DFT results

Q: What does r2SCAN give for hexagonal Pr₃PdPt₂Al₃ [P-62m, #189]?
A: The formation energy is -1.0 eV per atom.

Q: What does r2SCAN+rVV10 give for trigonal InSn₂Te₃ [P-3m1, #164]?
A: The formation energy is -0.3 eV per atom.

Task: estimate the r2SCAN result for cubic Ca₃LaTe₄ [Pm-3m, #221].
Answer: formation energy -1.9 eV per atom

Task: estimate the r2SCAN result for CuSi [Immm].
Answer: formation energy 0.1 eV per atom

Task: estimate the r2SCAN+rVV10 result for orthorhombic Bi₂MoO₆ [Pca2₁, #29].
Answer: formation energy -1.8 eV per atom

Q: What does r2SCAN give for cubic Fe₄AlGe [F-43m, #216]?
A: The formation energy is 0.1 eV per atom.

Q: What does r2SCAN give for Ba3Ga2O6 [I4/mmm]?
A: The formation energy is -2.5 eV per atom.

Task: estimate the r2SCAN result for Ba2SnS3F2 [Pnma].
Answer: formation energy -2.5 eV per atom

Task: estimate the r2SCAN+rVV10 result for cubic ordered Mg₀.₇₅Zn₀.₂₅Se [P-43m, #215].
Answer: formation energy -1.3 eV per atom

Task: estimate the r2SCAN result for hexagonal MnNb₃S₆ [P6₃22, #182].
Answer: formation energy -1.3 eV per atom

Task: estimate the r2SCANh result for layered perovskite Ca₂Nb₂O₇ [P2₁, #4].
Answer: formation energy -3.2 eV per atom
Experiment gives it a formation enthalpy of -3346 kJ/mol (298.15 K).

Task: estimate the r2SCANh result for orthorhombic CaNb₂O₄ [Pbcm, #57].
Answer: formation energy -2.9 eV per atom

Task: estimate the PBEsol result for La2Ru2Si2C [C2/m].
Answer: formation energy -0.7 eV per atom

Q: What does HSE06 give for Sc4Ge3 [I-43d]?
A: The formation energy is -0.9 eV per atom.

Task: estimate the r2SCAN result for Zn3Al2Te6 [C2].
Answer: formation energy -0.6 eV per atom

Task: estimate the r2SCAN result for tetragonal Zn₂GeSe₄ [I-4, #82].
Answer: formation energy -0.6 eV per atom

Task: estimate the optB86b-vdW result for AgAuCl4 [C2/c].
Answer: formation energy -0.5 eV per atom

Q: What does r2SCANh give for CdAlSbSe [R3m]?
A: The formation energy is -0.6 eV per atom.

Q: What does r2SCAN give for trigonal Y₃GePo₂ [P-3m1, #164]?
A: The formation energy is -1.2 eV per atom.

Q: What does r2SCAN give for monoclinic CaSnGeO₅ [C2/c, #15]?
A: The formation energy is -2.3 eV per atom.

Task: estimate the optB86b-vdW result for monoclinic La₅Se₇ [C2/m, #12].
Answer: formation energy -2.0 eV per atom

Task: estimate the r2SCAN+U result for monoclinic Co₃(P₂O₇)₂ [P2₁/c, #14].
Answer: formation energy -2.0 eV per atom

Task: estimate the rev-vdW-DF2 result for monoclinic TiS₃ [P2₁/m, #11].
Answer: formation energy -1.1 eV per atom

Task: estimate the HSE06 result for hexagonal YAlCO [P6₃mc, #186].
Answer: formation energy -1.7 eV per atom